Ba₂HfZrO₆ in #225; DFT-r2SCAN; static dielectric constant ε0 44
Ba₂SrMgSi₂O₈ in #164; DFT-r2SCAN; optical dielectric constant calculated with r2SCAN 3.21
Ba₉Hf₇O₂₁ in #123; DFT-r2SCAN; enthalpy of formation -3.4 eV/atom
KV6Si8O24 in C2/m, (001) surface; DFT-r2SCAN; electron work function 4.9 eV
BiInTeO₆ in #163; DFT-r2SCAN; compression modulus 138 GPa
rutile GeO2 in P42/mnm; r2SCAN0; average volume per atom 9 Å³ per atom; vs observed: volume = 9.26 Å³/atom (diffraction)
Ti₂RuCu in #123; DFT-r2SCAN; enthalpy of formation -0.4 eV/atom
Ti₂Nb₂S₅ in #194; r2SCAN+rVV10; average volume per atom 16 Å³ per atom